DFT results

tetragonal CsPb₂Br₅; PBE0; bulk modulus K: 12 GPa [experiment: bulk modulus = 11.5 GPa (tetragonal layered, high-pressure diffraction)]
pyrochlore Y₂Ti₂O₇ in Fd3̄m, #227; r²SCANh; bulk modulus K: 210 GPa [experiment: bulk modulus = 170.7 GPa (single crystal, resonant ultrasound spectroscopy)]
monoclinic PbCrO₄; HSEsol; bulk modulus K: 45 GPa [experiment: bulk modulus = 57 GPa (powder, 295 K, X-ray diffraction in a diamond cell)]
perovskite KMgF₃, at the r²SCAN equilibrium geometry; AFQMC, under hydrostatic pressure (remark: in a supercell of 10 atoms, carried to the infinite crystal by the RPA); bulk modulus K: 79 GPa [experiment: bulk modulus = 75 GPa (cubic perovskite, adiabatic)]
Cs₂KMnF₆ in Fm3̄m, #225; HSE06+D3; bulk modulus K: 39 GPa
rock-salt YbAs; DFT-PBE; bulk modulus K: 58 GPa [experiment: bulk modulus = 85 GPa (295 K, synchrotron powder X-ray diffraction under pressure)]
rock-salt RbI in Fm-3m; AM05; bulk modulus K: 9 GPa [experiment: bulk modulus = 10.6 GPa (300 K)]
CoCO₃ in R3̄c, #167; PET-OMat, Reuss's bound at 300 K, on a structure that the potential relaxed and DFT didn't; bulk modulus K: 106 GPa [experiment: bulk modulus = 125 GPa (calcite structure, powder, 300 K, high-pressure energy-dispersive XRD)]
alpha-As₂Te₃ in C2/m, #12; LAK, Reuss's bound, as under hydrostatic pressure; bulk modulus K: 16 GPa [experiment: bulk modulus = 24 GPa (powder, high-pressure X-ray diffraction)]
goslarite (ZnSO₄·7H₂O); vdW-DF2; bulk modulus K: 26 GPa
PbFeO(BO₃) in Pnma, #62; r²SCAN0, Reuss's bound, as under hydrostatic pressure; bulk modulus K: 69 GPa
Si2ON2 in Cmc21; DFT (r2SCAN); bulk modulus K: 135 GPa